Relaxed structures from a DFT study of P on Y's site in Y3Al5O12 (Ia-3d)

They can include metastable forms and reference structures, such as a clean host or a free molecule. Learned potentials proposed many of the starting structures, and made any amorphous part.

A periodic cell (Al20O48PY11, charge -1, net moment 1 μB), relaxed in HSE06 with forces of up to 0.18 eV/Å left:
80
Lattice="6.0052 6.0052 -6.0052 6.0052 6.0052 6.0052 6.0052 -6.0052 -6.0052" pbc="T T T"
O 11.552 0.654 -10.336
Al 10.598 -0.002 -9.044
Al 9.03 2.974 -9.024
O 13.252 2.565 -8.648
O 9.41 1.19 -8.426
Al 12.037 3.012 -7.519
O 8.44 3.32 -7.248
O 7.818 -0.379 -6.63
O 6.658 -4.218 -6.41
O 11.426 1.784 -6.394
O 12.642 4.205 -6.354
Y 9.059 1.468 -6.063
Al 9.048 4.47 -6.055
Al 9.034 -1.522 -6.026
Al 6.017 -0.031 -6.009
Y 15.051 4.509 -6.026
Al 6.049 6.007 -6.001
Al 12.047 5.991 -6.016
O 6.642 1.794 -5.646
O 7.817 5.591 -5.597
O 10.235 -0.379 -5.402
O 13.842 6.365 -5.421
O 8.411 -2.625 -4.814
O 14.463 2.661 -4.786
O 9.638 3.32 -4.823
Y 6.05 -3.109 -4.48
Al 6.008 3.003 -4.543
Y 12.078 2.974 -4.523
O 6.395 -0.601 -4.227
O 12.373 0.621 -4.202
O 11.676 5.397 -4.219
O 9.508 7.315 -3.691
O 8.661 1.19 -3.627
O 15.416 4.785 -3.608
O 4.872 2.417 -3.357
O 7.308 3.66 -3.418
O 13.227 8.366 -3.36
Al 10.521 6.081 -3.072
Y 10.545 -0.062 -3.021
Y 4.537 -0.033 -2.999
Al 7.534 -0.037 -3.013
Al 9.13 2.864 -3.04
Al 3.045 3.004 -2.995
Y 13.556 5.982 -3.009
Al 9.001 8.972 -3.011
P 7.69 5.215 -2.765
O 10.856 2.409 -2.655
O 4.793 -2.409 -2.644
O 13.256 3.607 -2.645
O 9.338 4.781 -2.554
O 2.685 1.2 -2.451
O 8.694 -1.203 -2.393
O 6.412 0.585 -1.802
O 11.644 6.572 -1.796
O 5.543 5.299 -1.742
Y 6.005 3.011 -1.456
Al 12.054 3.012 -1.499
Y 12.032 9.006 -1.515
O 8.468 2.633 -1.265
O 3.617 3.312 -1.203
O 9.654 8.629 -1.204
O 10.242 0.363 -0.674
O 4.271 -0.392 -0.613
O 11.402 4.199 -0.376
O 7.811 6.38 -0.419
Al 9.054 1.494 -0.026
Y 8.974 4.513 0.048
Al 6.031 5.997 -0.024
Al 9.046 7.51 0.019
Y 2.994 1.451 0.075
O 5.462 1.779 0.342
O 6.627 4.191 0.4
O 11.416 10.212 0.352
O 10.259 6.366 0.618
O 9.578 2.645 1.197
Al 6.013 2.973 1.516
O 8.652 4.779 2.395
O 4.825 3.625 2.641
Al 7.526 6.006 2.992
O 6.375 5.371 4.172

A periodic cell (Al20O48PY11, charge -2), relaxed in HSE06 with forces of up to 0.32 eV/Å left:
80
Lattice="6.0052 6.0052 -6.0052 6.0052 6.0052 6.0052 6.0052 -6.0052 -6.0052" pbc="T T T"
O 11.516 0.664 -10.262
Al 8.992 -3.007 -8.993
Al 10.563 -0.03 -8.968
O 13.286 2.389 -8.597
O 9.385 1.201 -8.42
Al 12 2.995 -7.493
O 8.44 3.32 -7.25
O 7.82 -0.358 -6.619
O 6.567 -4.22 -6.461
O 11.395 1.789 -6.381
O 12.611 4.206 -6.371
Al 9.023 4.483 -6.055
Al 9.046 -1.487 -6.016
Al 6.015 0.001 -6.007
Y 9.021 1.492 -6.001
Y 15.029 4.518 -5.969
O 6.609 1.794 -5.671
O 7.75 5.557 -5.639
O 10.224 -0.354 -5.356
O 13.801 6.365 -5.389
O 14.412 2.668 -4.783
O 9.621 3.37 -4.819
O 8.453 -2.549 -4.749
Y 6.068 -3.042 -4.555
Al 6 2.983 -4.503
Y 11.996 2.994 -4.513
O 6.382 -0.577 -4.216
O 12.349 0.627 -4.188
O 11.616 5.427 -4.217
O 8.663 1.188 -3.63
O 15.378 4.789 -3.586
P 7.556 6.871 -3.519
O 9.42 7.289 -3.534
O 4.763 2.394 -3.374
O 7.215 3.413 -3.368
O 13.226 8.385 -3.368
Al 3.032 -3.019 -3.033
Al 9.098 -2.903 -2.983
Y 4.501 0.011 -3
Al 7.51 0.018 -3.004
Y 10.511 0.037 -3.013
Al 8.973 3.038 -3.005
Al 10.463 5.959 -2.959
Y 13.516 6.013 -3.009
O 4.839 -2.423 -2.661
O 10.79 2.367 -2.666
O 13.188 3.629 -2.664
O 8.641 -1.198 -2.371
O 2.611 1.208 -2.425
O 9.508 4.679 -2.32
O 6.37 0.582 -1.789
O 11.647 6.602 -1.793
O 5.487 5.308 -1.668
Al 11.969 3.025 -1.537
Y 6.017 3.082 -1.523
Y 12.043 9.021 -1.501
O 8.389 2.604 -1.205
O 3.534 3.327 -1.201
O 9.622 8.668 -1.191
O 4.221 -0.366 -0.616
O 10.205 0.362 -0.612
O 11.457 4.218 -0.353
O 7.791 6.388 -0.4
Y 8.981 4.534 -0.09
Al 5.981 0.024 -0.002
Al 9.007 1.507 0.013
Al 6.029 5.99 -0.026
Al 9.015 7.518 0.028
Y 2.875 1.487 0.066
O 5.404 1.799 0.36
O 6.632 4.204 0.4
O 11.379 10.205 0.373
O 10.249 6.384 0.599
O 9.592 2.672 1.191
Al 6.021 2.984 1.495
O 8.655 4.789 2.438
O 4.831 3.618 2.644
Al 7.492 5.993 2.997
O 6.328 5.365 4.178
Al 5.993 5.991 5.992

A periodic cell (Al20O48PY11, charge -1, net moment 1 μB), relaxed in DD-RSH-CAM with forces of up to 0.24 eV/Å left:
80
Lattice="6.0052 6.0052 -6.0052 6.0052 6.0052 6.0052 6.0052 -6.0052 -6.0052" pbc="T T T"
O 11.543 0.639 -10.33
Al 10.591 -0.004 -9.034
Al 9.03 2.973 -9.022
O 13.25 2.59 -8.648
O 9.399 1.19 -8.438
Al 12.035 3.011 -7.517
O 8.455 3.321 -7.249
O 7.824 -0.379 -6.616
O 6.642 -4.218 -6.408
O 11.437 1.789 -6.39
O 12.625 4.204 -6.353
Y 9.067 1.468 -6.065
Al 9.051 4.469 -6.059
Al 9.037 -1.524 -6.023
Al 6.02 -0.035 -6.004
Y 15.048 4.509 -6.024
Al 6.047 6.008 -5.997
O 6.628 1.799 -5.651
O 7.82 5.591 -5.622
O 10.23 -0.379 -5.401
O 13.846 6.366 -5.44
O 8.426 -2.626 -4.814
O 14.48 2.667 -4.785
O 9.625 3.317 -4.827
Y 6.049 -3.12 -4.477
Al 6.007 3.002 -4.549
Y 12.09 2.961 -4.525
O 6.396 -0.584 -4.221
O 12.364 0.61 -4.196
O 11.683 5.416 -4.225
O 9.515 7.314 -3.681
O 8.667 1.183 -3.607
O 15.41 4.786 -3.59
O 4.878 2.438 -3.357
O 7.315 3.651 -3.426
O 13.223 8.376 -3.356
Al 10.533 6.087 -3.08
Y 10.547 -0.071 -3.02
Y 4.536 -0.031 -3
Al 7.537 -0.038 -3.009
Al 9.142 2.845 -3.042
Al 3.043 3.002 -2.994
Y 13.557 5.977 -3.008
Al 8.998 8.97 -3.011
P 7.718 5.191 -2.808
O 10.862 2.431 -2.658
O 4.795 -2.421 -2.645
O 13.255 3.594 -2.646
O 9.337 4.781 -2.605
O 2.686 1.195 -2.471
O 8.694 -1.206 -2.404
O 6.407 0.57 -1.808
O 11.644 6.551 -1.796
O 5.508 5.31 -1.723
Y 5.993 3.039 -1.459
Al 12.057 3.012 -1.499
Y 12.034 9.007 -1.516
O 8.494 2.646 -1.264
O 3.602 3.307 -1.2
O 9.639 8.629 -1.199
O 10.239 0.363 -0.661
O 4.27 -0.388 -0.597
O 11.419 4.194 -0.371
O 7.812 6.378 -0.376
Al 6.046 -0.011 -0.016
Al 9.053 1.498 -0.029
Al 6.03 6 -0.029
Al 9.044 7.511 0.025
Y 2.993 1.457 0.076
Y 8.955 4.516 0.067
O 5.475 1.787 0.337
O 11.43 10.211 0.349
O 6.61 4.189 0.405
O 10.259 6.364 0.6
O 9.56 2.646 1.198
Al 6.013 2.972 1.518
O 8.65 4.782 2.409
O 4.828 3.61 2.645
Al 7.521 6.008 2.99
O 6.375 5.381 4.173

A periodic cell (Al20O48PY11, charge -2), relaxed in DD-RSH-CAM with forces of up to 0.21 eV/Å left:
80
Lattice="6.0052 6.0052 -6.0052 6.0052 6.0052 6.0052 6.0052 -6.0052 -6.0052" pbc="T T T"
O 11.428 0.648 -10.322
Al 10.556 -0.027 -8.986
O 13.304 2.419 -8.594
O 9.377 1.198 -8.432
Al 12.008 2.998 -7.49
O 8.454 3.317 -7.248
O 7.822 -0.357 -6.6
O 6.56 -4.22 -6.465
O 11.414 1.792 -6.379
O 12.599 4.205 -6.365
Al 9.022 4.481 -6.057
Al 9.045 -1.485 -6.011
Al 6.018 -0.006 -6.003
Y 9.023 1.491 -6.004
Y 15.038 4.518 -5.961
Al 17.997 5.991 -5.998
O 6.599 1.794 -5.677
O 7.757 5.564 -5.665
O 10.222 -0.351 -5.365
O 13.806 6.363 -5.399
O 8.478 -2.562 -4.75
O 14.426 2.668 -4.782
O 9.609 3.368 -4.822
Y 6.05 -3.088 -4.554
Al 6 2.973 -4.504
Y 12 2.989 -4.509
O 6.383 -0.552 -4.214
O 12.347 0.618 -4.182
O 11.614 5.449 -4.215
O 8.67 1.189 -3.619
O 15.367 4.785 -3.573
P 7.642 6.917 -3.47
O 9.374 7.264 -3.495
O 4.762 2.406 -3.372
O 7.212 3.379 -3.368
O 13.223 8.401 -3.366
Al 9.105 -2.866 -2.982
Y 4.506 0.012 -3.006
Al 7.511 0.026 -3.007
Y 10.517 0.054 -3.003
Al 8.972 3.031 -3.004
Al 14.996 3.003 -2.989
Y 13.52 6.012 -3.007
Al 10.475 5.941 -2.949
O 4.846 -2.449 -2.663
O 10.795 2.378 -2.669
O 13.183 3.617 -2.667
O 8.647 -1.185 -2.393
O 2.612 1.21 -2.434
O 9.516 4.671 -2.327
O 6.37 0.563 -1.79
O 11.649 6.582 -1.795
O 5.476 5.324 -1.674
Al 11.972 3.024 -1.538
Y 6.01 3.092 -1.529
Y 12.047 9.03 -1.496
O 8.4 2.61 -1.202
O 3.514 3.333 -1.201
O 9.605 8.674 -1.191
O 4.218 -0.362 -0.603
O 10.191 0.36 -0.634
O 7.793 6.387 -0.366
O 11.474 4.206 -0.346
Y 8.987 4.533 -0.089
Al 5.981 0.027 -0.004
Y 2.861 1.489 0.035
Al 9.009 1.506 0.01
Al 6.027 5.99 -0.028
Al 9.017 7.52 0.033
O 5.419 1.8 0.359
O 6.616 4.204 0.393
O 11.391 10.196 0.373
O 10.251 6.383 0.582
O 9.565 2.679 1.189
Al 6.025 2.985 1.49
O 8.659 4.794 2.459
O 4.832 3.586 2.646
Al 9.034 2.985 2.974
Al 7.493 5.993 2.999
O 6.328 5.37 4.173

A periodic cell (Al20O48PY11, charge -1, net moment 1 μB), relaxed in HSE06 with forces of up to 0.24 eV/Å left:
80
Lattice="6.0052 6.0052 -6.0052 6.0052 6.0052 6.0052 6.0052 -6.0052 -6.0052" pbc="T T T"
O 11.532 0.704 -10.274
Al 9.028 -2.975 -8.992
Al 10.595 -0.001 -8.974
O 13.321 2.343 -8.586
O 9.41 1.221 -8.406
Al 12.019 3.001 -7.466
O 8.459 3.342 -7.225
O 7.839 -0.36 -6.592
O 6.621 -4.191 -6.412
O 11.42 1.795 -6.358
O 12.649 4.211 -6.364
Al 9.053 -1.494 -5.98
Al 6.047 0.013 -5.993
Y 9.046 1.499 -5.988
Al 9.044 4.497 -6.024
Al 6.032 6.013 -5.976
Y 15.066 4.535 -5.95
O 6.635 1.801 -5.655
O 7.812 5.627 -5.588
O 13.825 6.385 -5.381
O 10.244 -0.364 -5.336
O 14.443 2.683 -4.763
O 9.654 3.381 -4.798
O 8.472 -2.634 -4.74
Y 6.014 -3.026 -4.548
Al 6.028 2.997 -4.494
Y 12.03 3.005 -4.49
O 6.411 -0.587 -4.203
O 12.385 0.636 -4.179
O 11.642 5.444 -4.212
O 8.692 1.211 -3.613
O 15.41 4.813 -3.585
O 4.791 2.407 -3.363
O 7.244 3.443 -3.364
O 9.337 7.233 -3.44
O 13.258 8.403 -3.36
P 7.687 6.785 -3.234
Al 3.047 -3 -3.009
Al 9.131 -2.854 -2.964
Y 4.534 0.028 -3.003
Al 7.535 0.04 -2.996
Y 10.548 0.063 -2.989
Al 8.998 3.044 -2.992
Y 13.556 6.031 -2.996
Al 10.522 5.931 -2.932
O 4.877 -2.421 -2.648
O 10.826 2.385 -2.641
O 13.226 3.648 -2.647
O 8.662 -1.182 -2.377
O 2.645 1.227 -2.395
O 9.507 4.701 -2.31
O 6.396 0.602 -1.781
O 11.674 6.616 -1.783
O 5.546 5.35 -1.679
Al 12.018 3.034 -1.519
Y 6.051 3.108 -1.526
Y 12.083 9.044 -1.482
O 8.411 2.626 -1.19
O 3.573 3.358 -1.196
O 9.639 8.681 -1.185
O 4.253 -0.362 -0.611
O 10.235 0.383 -0.608
O 7.82 6.419 -0.408
O 11.468 4.226 -0.342
Y 9.001 4.549 -0.066
Al 6.02 0.032 0
Y 2.954 1.489 -0.043
Al 9.036 1.526 0.022
Al 6.049 6 -0.009
Al 9.053 7.538 0.053
O 5.392 1.804 0.38
O 6.66 4.216 0.403
O 11.422 10.226 0.385
O 10.28 6.394 0.613
O 9.627 2.693 1.206
Al 6.053 2.993 1.499
O 8.688 4.808 2.452
O 4.853 3.594 2.653
Al 7.523 6.005 3.014
O 6.367 5.387 4.204

A periodic cell (Al20O48PY11, charge -1, net moment 1 μB), relaxed in DD-RSH-CAM:
80
Lattice="6.0052 6.0052 -6.0052 6.0052 6.0052 6.0052 6.0052 -6.0052 -6.0052" pbc="T T T"
O 11.504 0.693 -10.296
Al 9.029 -2.97 -8.993
Al 10.591 0.003 -8.981
O 13.322 2.356 -8.586
O 9.404 1.218 -8.419
Al 12.015 3.002 -7.462
O 8.473 3.339 -7.225
O 7.841 -0.361 -6.57
O 6.613 -4.189 -6.411
O 11.431 1.799 -6.355
O 12.634 4.208 -6.36
Al 9.053 -1.496 -5.975
Al 6.046 0.01 -5.991
Y 9.045 1.496 -5.986
Al 9.045 4.5 -6.03
Al 6.029 6.011 -5.976
Y 15.07 4.54 -5.943
O 6.622 1.801 -5.66
O 7.812 5.633 -5.63
O 13.827 6.382 -5.393
O 10.24 -0.363 -5.342
O 14.459 2.687 -4.761
O 9.638 3.381 -4.805
O 8.491 -2.647 -4.741
Y 5.988 -3.043 -4.552
Al 6.031 2.99 -4.493
Y 12.032 3.003 -4.489
O 6.409 -0.569 -4.202
O 12.381 0.626 -4.17
O 11.645 5.458 -4.207
O 8.696 1.204 -3.601
O 15.408 4.814 -3.574
O 4.793 2.422 -3.36
O 7.243 3.412 -3.362
O 9.336 7.229 -3.398
O 13.254 8.418 -3.361
P 7.724 6.824 -3.186
Al 3.042 -3.005 -3.009
Al 9.142 -2.844 -2.966
Y 4.538 0.031 -3.007
Al 7.535 0.039 -2.997
Y 10.548 0.074 -2.982
Al 8.998 3.039 -2.994
Y 13.558 6.03 -2.996
Al 10.531 5.923 -2.925
O 4.878 -2.441 -2.649
O 10.834 2.394 -2.644
O 13.223 3.634 -2.648
O 8.667 -1.182 -2.4
O 2.647 1.226 -2.41
O 9.514 4.694 -2.323
O 6.396 0.581 -1.782
O 11.683 6.592 -1.782
O 5.537 5.367 -1.678
Al 12.018 3.033 -1.518
Y 6.049 3.118 -1.527
Y 12.086 9.045 -1.482
O 8.425 2.63 -1.189
O 3.555 3.363 -1.198
O 9.623 8.695 -1.177
O 4.253 -0.359 -0.604
O 10.226 0.38 -0.608
O 7.821 6.423 -0.379
O 11.479 4.218 -0.338
Y 2.954 1.488 -0.07
Y 9.001 4.553 -0.075
Al 6.017 0.034 0
Al 9.033 1.523 0.018
Al 6.047 6.003 -0.005
Al 9.053 7.543 0.057
O 5.414 1.81 0.371
O 6.644 4.218 0.4
O 11.437 10.222 0.388
O 10.277 6.394 0.599
O 9.605 2.696 1.201
Al 6.052 2.994 1.496
O 8.692 4.808 2.47
O 4.857 3.577 2.656
Al 7.525 6.003 3.014
O 6.363 5.393 4.194
